Within r2SCAN meta-GGA, Bi7O5F11 (space group No. 5) is found to have a lattice constant a of 13.541 Å, a unit cell dimension b of 5.539 Å, a unit cell dimension c of 9.184 Å and a β of 95.70 degrees. In experiments on Bi7O5F11 (C2), a = 13.524, b = 5.529, c = 9.189 Å (293 K, powder X-ray diffraction, on the paper's own axes).

Within r²SCAN0, Pd (palladium) is found to have a lattice constant a of 3.898 Å. Measurements on it find a = 3.889 Å (powder, X-ray diffraction).

α-cobaltous iodide (space group No. 164) was studied in DFT (PBEsol), where its lattice constant a equals 3.798 Å. When it is measured, a = 3.96, c = 6.65 Å (CdI2 type).

Within revPBE, C15 HoIr2 is found to have a lattice constant a of 7.589 Å. In the lab, it shows a = 7.503 Å (diffraction).

Within DFT (PBE), monoclinic lanthanum dititanate is found to have a lattice constant a of 7.786 Å, a unit cell dimension b of 5.612 Å, a unit cell dimension c of 13.262 Å and a β of 98.49 degrees. As measured, La2Ti2O7 (P21) has a = 7.809, b = 5.546, c = 13.014 Å (powder diffraction, on the paper's own axes).

A15 V3Ir was studied in optB86b-vdW, where its lattice constant a equals 4.752 Å. In the lab, V3Ir (Pm-3n) shows a = 4.79 Å (A15).

CaZn2 (space group No. 74) was studied in revPBE, where its lattice constant a equals 4.636 Å, its unit cell dimension b equals 7.455 Å and its unit cell dimension c equals 7.681 Å. Measurements on it find a = 4.591, b = 7.337, c = 7.667 Å (on the paper's own axes).

BaSn5 (space group P6/mmm) was studied in optB88-vdW, where its lattice constant a equals 5.463 Å and its unit cell dimension c equals 7.138 Å. When it is measured, a = 5.37, c = 7.097 Å (hexagonal, single crystal, 300 K, single-crystal X-ray diffraction).

CsVO3 (space group Pbcm) was studied in PBE+D3, where its lattice constant a equals 5.492 Å, its unit cell dimension b equals 12.226 Å and its unit cell dimension c equals 5.810 Å. Experimentally, it has a = 5.393, b = 12.249, c = 5.786 Å (diffraction, on the paper's own axes).

Ca3Ga3TaSi2O14 (space group P321) was studied in PBE0, where its lattice constant a equals 8.129 Å and its unit cell dimension c equals 4.980 Å. In experiments on Ca3Ga3TaSi2O14 (P321), a = 8.107, c = 4.982 Å (single crystal, single-crystal X-ray diffraction).

Within HSE06+D3, MgO (magnesium monoxide) is found to have a lattice constant a of 4.151 Å. As measured, it has a = 4.212 Å (powder, 298 K, fine-grained sample, X-ray camera).

spinel-type potassium cadmium cyanide was studied in DFT-LDA, where its lattice constant a equals 12.465 Å. Experimentally, it has a = 12.8 Å (spinel).

Within optB88-vdW, Bi2Ge3O9 (space group No. 176) is found to have a lattice constant a of 7.009 Å and a unit cell dimension c of 10.003 Å. In experiments on it, a = 7.006, c = 9.786 Å (diffraction).

Within optB88-vdW, Ta5Ge3 (space group No. 140) is found to have a lattice constant a of 6.662 Å and a unit cell dimension c of 12.071 Å. Experimentally, it has a = 6.6, c = 12.01 Å (α, tetragonal).

CaSnO3 (calcium metastannate) (space group No. 62) was studied in HSE06 hybrid DFT, where its lattice constant a equals 5.674 Å, its unit cell dimension b equals 7.890 Å and its unit cell dimension c equals 5.510 Å. Experiment gives it a = 3.92 Å (perovskite, cubic or pseudocubic cell, on the paper's own axes).

cubic RbBH4 (space group F-43m) was studied in PBE0, where its lattice constant a equals 6.986 Å.

Within r²SCAN+D4, YCu2 (space group No. 74) is found to have a lattice constant a of 4.252 Å, a unit cell dimension b of 6.810 Å and a unit cell dimension c of 7.224 Å. Measurements on YCu2 (Imma) find a = 4.308, b = 6.891, c = 7.303 Å (diffraction, on the paper's own axes).

chalcopyrite silver aluminium diselenide was studied in PBE+D3, where its lattice constant a equals 5.958 Å and its unit cell dimension c equals 10.916 Å. In the lab, it shows a = 5.968 Å.

Within revTPSS, B1 silver monobromide is found to have a lattice constant a of 5.748 Å. In experiments on it, a = 5.77 Å (sodium chloride structure, 298 K).

CdI2-type titanium(II) chloride was studied in B3LYP (remark: it relaxed far from the starting structure), where its lattice constant a equals 3.790 Å and its unit cell dimension c equals 10.043 Å. Measurements on it find a = 3.561, c = 5.875 Å.

Within PBE0, Mn3Ta2O8 (space group No. 88) is found to have a lattice constant a of 11.272 Å and a unit cell dimension c of 9.816 Å. In experiments on Mn3Ta2O8 (I41/a), a = 11.213, c = 9.772 Å (100 K, diffraction).

Ag7PbP3S12 (space group P21/c) was studied in rVV10, where its lattice constant a equals 10.979 Å, its unit cell dimension b equals 9.925 Å, its unit cell dimension c equals 21.492 Å and its β equals 119.10 degrees.

PbTaSe2 (space group No. 187) was studied in r²SCAN+D4, where its lattice constant a equals 3.454 Å and its unit cell dimension c equals 9.379 Å. In experiments on it, a = 3.45, c = 9.35 Å (alpha phase, hexagonal, X-ray diffraction).

Sr5Nb4O15 (space group No. 165) was studied in PBE+D3, where its lattice constant a equals 5.673 Å and its unit cell dimension c equals 22.942 Å. Experiment gives it a = 5.655 Å (powder X-ray diffraction).